Calculated properties

## CaS2 (calcium disulfide) (I4/mcm, #140)
DFT (PBEsol) results
calculated minimum direct band gap: 1.837 eV

## Ta4C (I41/amd)
PET-OMAD-S (machine-learned potential) results
C44: 96.56 GPa
Poisson's ratio (Voigt–Reuss–Hill average): 0.315
longitudinal wave velocity of the polycrystalline aggregate: 4.832 km s⁻¹
polycrystalline transverse sound velocity: 2.511 km s⁻¹
Debye temperature derived from elastic moduli: 336.8 K

## BaSbBiO6 (P312, #149)
DFT (PBEsol) results
remark: without LO-TO splitting
highest phonon wavenumber at q = 0 (without LO–TO splitting): 614 cm-1

## HfAu2 (P6/mmm, #191)
N12 results
volume: 17.9 A^3/atom

## In3Al2N3Sb2 (R3m, #160)
r2SCAN meta-GGA results
DOS within ~0.2 eV of E_F: 0.168 states/eV per atom

## La2Ge2Se (R-3m, #166)
DFT (PBEsol) results
remark: without LO-TO splitting
highest phonon wavenumber at q = 0 (without LO–TO splitting): 200 cm-1

## AgCuHgSiSe4 (I-4, #82)
r2SCAN meta-GGA results
volume: 24.1 A^3/atom

## LiTaO2 (P63/mmc, #194)
DFT-LDA results
remark: without LO-TO splitting
highest phonon wavenumber at q = 0 (without LO–TO splitting): 693 cm-1

## Sr2CaO3 (P-3m1, #164), +1% (0001) biaxial strain
DFT (PBEsol) results
volume: 16.0 A^3/atom

## ScBiSb2Se2Te4 (Pm), +1% biaxial strain in the (010) plane
rVV10 results
calculated electronic band gap: 0.55 eV

## Be2Cd2Se3S (Cm)
PET-MAD-S 1.6+D3(BJ) (machine-learned potential) results
bulk elastic modulus: 65 GPa

## InScAl6N8 (P3m1, #156)
DFT (PBEsol) results
remark: without LO-TO splitting
highest phonon wavenumber at q = 0 (without LO–TO splitting): 833 cm-1

## LaCoNiP2 (I-4m2, #119), +1% (001) biaxial strain
DFT (PBEsol) results
DOS within ~0.2 eV of E_F: 0.919 states/eV per atom
degree of spin polarisation around E_F: -28.56 %
maximum local spin moment: 0.617 μB
elastic strain energy: 0.959 meV/atom
average in-plane stress (tensile positive): 0.818 GPa

## KInGe (P-6m2, #187)
r2SCAN+rVV10 results
ΔE_f: -0.22 eV atom⁻¹

## BSeF (Amm2, #38)
mBEEF results
calculated minimum direct band gap: 3.083 eV

## In2SbTe (P4/mmm, #123)
DFT (PBEsol) results
ΔE_f: -0.16 eV atom⁻¹

## CuP2 (copper diphosphide) (P21/c, #14)
GW (G0W0@PBEsol) results
calculated electronic band gap: 1.22 eV
observed: band gap 1.55 eV (optical absorption edge at room temperature)

## LiMgPtBi (F-43m, #216)
PET-MAD-S 1.6 (machine-learned potential) results
min. optical phonon freq. at Γ (imag. as negative): 82.51 cm-1

## bct indium
LDA (VWN) results
DOS within ~0.2 eV of E_F: 0.435 states/eV per atom
mean Fermi speed: 15.23 10⁵ m/s

## CoNiCu (P3m1)
HSE06 hybrid DFT results
calculated electronic band gap: 0.00 eV

## Y4C2SbP (P-6m2), on the lattice of Sc4C2SbP
r2SCAN meta-GGA results
mean nearest-neighbour distance: 2.478 Å
mean distance between the yttrium site and the 3 closest atoms: 2.368 Å

## ordered Ta1.5Nb0.5Mn (Fmm2, #42)
DFT (PBEsol) results
bulk elastic modulus: 221 GPa

## MoW3O12 (Pm), -0.8% biaxial strain in the (001) plane
r2SCAN meta-GGA results
min. optical phonon freq. at Γ (imag. as negative): -77.03 cm-1

## Ca5VO6 (C2/m, #12), uniaxial [010] strain of -1%
MVS results
remark: not the ground state
maximum local spin moment: 2.596 μB